Computed values

We ran DFT-HSE06 on GeSe2 in P3_121, no. 152 and found that its min. optical phonon freq. at Γ (imag. as negative) is 26.07 cm⁻¹.

When Na2SiTeO6 in R3, no. 146 is calculated with ωB97X, the calculated min. direct gap is 10.46 eV.

When TiAlC2 in P4/mmm, no. 123 is calculated with DFT-HSE06, the DOS near EF (about ±0.2 eV) is 0.382 states/eV per atom and the Fermi velocity averaged over the Fermi surface is 5.793 10⁵ m/s.

We ran DFT (LDA) on ordered In0.4Al0.6Sb0.8As0.2 in R3m, no. 160 and found that its calculated band gap is 0.00 eV.

We ran r2SCAN+SOC on ordered Ga0.6In0.4Bi in I-4m2, no. 119 (+2.4% biaxial strain in the (100) plane, other dimensions held) and found that its DOS near EF (about ±0.2 eV) is 0.133 states/eV per atom.

We ran LDA (VWN) on Pd2Ni in I4/mmm and found that its net spin moment is 0.45 μB per atom.

When Ti2CSi MAX phase (+1.5% biaxial strain in the (0001) plane, other dimensions held) is calculated with DFT-HSE06, the calculated band gap is 0.00 eV.

We ran DFT-r2SCAN on ordered Na0.5Rb0.5LaTe2 in P2/m, no. 10 and found that its min. optical phonon freq. at Γ (imag. as negative) is 42.91 cm⁻¹.

We ran PET-OMat-S (machine-learned potential) on Ir2PtCuAl2 in C2, no. 5 (remark: without LO-TO splitting) and found that its top zone-centre optical mode is 321 cm⁻¹.

When Ag3Ga in Pm-3m, no. 221 is calculated with DFT-r2SCAN, the calculated band gap is 0.00 eV.

When AlLaCu in P4/nmm is calculated with DFT-PBEsol, the DOS near EF (about ±0.2 eV) is 0.651 states/eV per atom, the shear modulus (VRH average) is 18.91 GPa, the Hill Young's modulus EH is 51.29 GPa, the elastic tensor component C11 is 120.5 GPa, the elastic tensor component C12 is 18.20 GPa and the elastic tensor component C13 is 45.14 GPa.

When 4H-Au (started as P63/mmc) is calculated with DFT-HSE06, the calculated band gap is 0.00 eV. Measurements on Au (Fm-3m) find a band gap of 0 eV (a metal, no gap).